r2SCAN run on GePb4C (Cm) finished: crystal density = 8.412 g/cm³, average nearest-neighbour interatomic distance = 2.375 Å, cell length a = 14.27 Å, lattice parameter b = 3.588 Å, c lattice constant = 8.581 Å, angle β between the conventional lattice vectors a and c = 124.8 deg
r2SCAN run on TiTlAu3S4 (P-43m) finished: static dielectric constant ε_0 = 11.2
r2SCAN run on SnNi2Rh (P4/mmm) finished: lowest Γ-point phonon frequency excluding acoustic modes (imaginary reported as negative) = 124.2 cm⁻¹
r2SCAN0 run on Al2GaN3 (P3m1), P = 4.5 GPa finished: theoretical smallest direct gap = 5.582 eV [measured: Al2GaN3 (alloy, P63mc): band gap = 4.87 eV (film, optical transmittance and reflectance)]
LDA run on AlHg2AgTe4 (I-42m), P = 1.5 GPa (remark: without LO-TO splitting) finished: top zone-centre optical mode = 311 cm⁻¹
HSE06 run on MoTa5 (C2/m) finished: θ_D^el = 287.7 K
LDA run on PtHf2Se6 (P-3m1), at the lattice parameters of Hf2PtS6 finished: theoretical bandgap energy = 0.00 eV
BLYP run on hexagonal Mn3Ge, uniaxial ε_[0001] = -2.25%, ε_⊥ = 0 finished: near-Fermi-level density of states (DOS, window half-width ≈ 0.2 eV) = 1.325 states/eV per atom, electron spin polarization in an energy window around E_F = -21.60 %, largest local magnetic moment (spin contribution) = 1.964 Bohr magnetons [measured: unstrained Mn3Ge (hexagonal, P63/mmc): ordered moment = 2 μB (for Mn, neutron diffraction)]
LDA run on InIr2Ta (I4/mmm) finished: volume = 15.8 Å3/atom
GW (G₀W₀@HSE06) run on Zn4As2IBr (I-4), ε_biax = -0.8% in the (100) plane finished: theoretical bandgap energy = 2.60 eV
r2SCAN run on SnHgLi2SSe3 (Cm) finished: orientationally averaged effective hole mass (harmonic average) = 0.455 m_e, Voigt–Reuss–Hill shear modulus = 14.83 GPa, isotropic Young's modulus in the Voigt–Reuss–Hill (VRH) scheme = 39.12 GPa, ν (Hill average) = 0.319, longitudinal wave speed c_L in a polycrystal = 3.361 km s⁻¹
r2SCAN run on PtV (P4/mmm) finished: (ρλ)_ab = 8.078 10⁻¹⁶ Ω m², (ρλ)_c = 10.44 10⁻¹⁶ Ω m²
HSE06 run on Au5Sn (C2) finished: near-Fermi-level density of states (DOS, window half-width ≈ 0.2 eV) = 0.222 states/eV per atom
PET-OMat-S (machine-learned potential) run on NaAg2TlCl6 (R3) finished: single-crystal elastic constant C44 = 4.86 GPa, ν (Hill average) = 0.415, longitudinal wave speed c_L in a polycrystal = 2.835 km s⁻¹, v_t (polycrystal) = 1.079 km s⁻¹, θ_D^el = 123.0 K
r2SCAN+rVV10 run on SnS (Cmc2_1), ε_biax = -1.5% in the (001) plane finished: cell length a = 3.921 Å, lattice parameter b = 11.30 Å, c lattice constant = 4.407 Å, crystal density = 5.128 g/cm³, average nearest-neighbour interatomic distance = 2.607 Å, shortest S–X distance (X in the first shell) = 2.607 Å [measured: unstrained SnS (orthorhombic, Pnma): density = 5.22 g/cm³ (298 K)]
PBEsol run on Au4Ca2Ba2As3P (Cm), P = 1 GPa finished: volume = 23.2 Å3/atom
r2SCAN run on TiPtCu4 (F-43m), +3% shear strain between [110] and [001] finished: average nearest-neighbour interatomic distance = 2.489 Å, shortest Pt–X distance (X in the first shell) = 2.760 Å, largest Pt–ligand distance in the first coordination shell = 2.979 Å
r2SCAN+rVV10 run on Ga3Ir2Ti3 (P-62m), at the lattice parameters of Ti3Co2Ga3 finished: near-Fermi-level density of states (DOS, window half-width ≈ 0.2 eV) = 0.298 states/eV per atom
r2SCAN run on Al2Cu2S2TeSe (P1) finished: mean high-frequency relative permittivity = 6.979, mean long-wavelength refractive index = 2.642
HISS run on Mn3Al2Nb (P4/mmm) finished: theoretical bandgap energy = 0.00 eV
rev-vdW-DF2 run on ZnPt2Rh (I-4m2) finished: ΔH_f = -0.22 eV atom⁻¹
r2SCAN run on MgBa2S2Cl2 (I4/mmm) finished: static dielectric constant ε_0 = 18.1
r2SCAN run on Au2ZrMg (P6_3/mmc) finished: room-temperature resistivity = 71.5 μΩ·cm
PET-OMAD-S (machine-learned potential) run on B2Al3N3P2 (R3m) finished: volume = 11.2 Å3/atom